Calculated properties

PET-OMat-S (machine-learned potential) predicts that tetragonal Pt4FePd3 in P4/mmm has an elastic constant C44 of 67.58 GPa, a Poisson's ratio (Hill average) of 0.365, a longitudinal speed of sound in a polycrystal of 4.025 km/s, a transverse speed of sound in a polycrystal of 1.855 km/s and an elastic Debye temperature of 251.9 K.

AM05 gives monoclinic copper molybdate in P2/c a density of states within about 0.4 eV of the Fermi level of 0.546 states/eV per atom and a largest spin moment on one atom of 0.000 μB.

N12-SX predicts that trigonal InGa2PAs2 in P3m1 (ε_biax = -1.5% in the (0001) plane) has a calculated smallest direct gap of 1.165 eV.

r2SCAN meta-GGA gives tetragonal CuPN2 in I-42d (ε_biax = -0.8% in the (100) plane) an energy relative to the unstrained cell of 1.483 meV/atom and a mean in-plane stress, positive in tension of -2.820 GPa.

PET-MAD-S 1.6+D3(BJ) (machine-learned potential) gives monoclinic Cu2KRb3Sb2 in Pm (remark: doubtful: it relaxed to a cell whose proportions differ from the given one's by over 8%) an energy of formation of -0.38 eV per atom.

DFT (PBEsol) gives trigonal In6P2AsSb3 in P3m1 a volume of 30.3 Å³ per atom.

PET-OMAD-S (machine-learned potential) predicts that orthorhombic Al3Ga5AsSb7 in Pmm2 has a volume of 27.9 Å³ per atom.

DFT (PBEsol) predicts that PbSrTi2O6 in P4/mmm (at 4 GPa) (remark: doubtful) has a mean electron mass of 0.60 electron masses.

r2SCAN meta-GGA predicts that Mn2AlSi in I4/mmm (no spin) has a volume of 11.2 Å³ per atom.

r2SCAN meta-GGA gives Mg2TeO5 in C2/c a mean electron mass of 0.46 electron masses.

rMS-RPBEl predicts that HfPdSb in P-62m (+0.5% biaxial strain in the (0001) plane) has a density of states within about 0.2 eV of the Fermi level of 0.729 states/eV per atom, an energy relative to the unstrained cell of 0.371 meV/atom and a mean in-plane stress, positive in tension of 0.723 GPa.

DFT (PBEsol) gives monoclinic AlGa2ScN4 in Pm (+2.25% [100]/[010] shear strain) an energy relative to the unstrained cell of 1.436 meV/atom and a shear stress of 1.720 GPa.

r2SCAN+D3(BJ) predicts that orthorhombic CBr4N2S3 in Pna2_1 (under 3 GPa) has a mean electron mass of 3.33 electron masses.

TM gives C16H11IO in P1 (remark: doubtful) a mean electron mass of 5.46 electron masses.

HSE06 hybrid DFT gives cubic Al4Ni4Ru3FeMn4 in P-43m (with the lattice vectors of Mn4FeRu3Ni4Ga4) a calculated band gap of 0.00 eV.

MS0 gives rhombohedral Fe3Pt2Mn3 in R-3m (under 4.5 GPa) (remark: not the ground state; doubtful: the cells may be in different spin or electronic states, so their differences needn't come from the stated change) a density of states within about 0.2 eV of the Fermi level of 0.515 states/eV per atom, a spin polarisation near the Fermi level of 2.96 % and a largest spin moment on one atom of 3.524 μB.

r2SCAN meta-GGA predicts that V2Pt3 in Immm has a volume of 14.3 Å³ per atom.

r2SCAN+rVV10 gives α-tetrathiafulvalene (C6H4S4) in P21/c (at 1 GPa) a volume of 12.7 Å³ per atom. Measurements on C6H4S4 (P21/c) at ambient pressure find a volume of 14.38 Å³/atom (290 K, diffraction).

HSE12s gives Mn5PtPdNi3 in Amm2 a density of states within about 0.2 eV of the Fermi level of 0.171 states/eV per atom, a spin polarisation near the Fermi level of 31.38 % and a largest spin moment on one atom of 4.245 μB.

EAM (force field) gives tetragonal AlCuTi4 in P4/mmm a shear modulus (Hill average) of 24.97 GPa, a Young's modulus (Hill average) of 67.78 GPa, an elastic constant C11 of 100.1 GPa, an elastic constant C12 of 55.99 GPa, an elastic constant C13 of 78.40 GPa and an elastic constant C33 of 94.67 GPa.

r2SCAN+rVV10 predicts that GeSc4STe6 in P-3m1 has an energy of formation of -1.24 eV per atom.

MACE-MPA-0 (machine-learned potential) gives trigonal Cu5NiMn4 in P3m1 (remark: not the ground state) a lowest optical phonon at the zone centre (negative if imaginary) of 32.44 cm⁻¹.

r2SCAN meta-GGA predicts that rhombohedral ZnPd2RuSc4 in R-3m has an energy of formation of -0.75 eV per atom.

SevenNet-l3i5 (machine-learned potential) gives monoclinic HgAgKS2 in C2/m (remark: without LO-TO splitting) a top optical phonon of 273 cm⁻¹.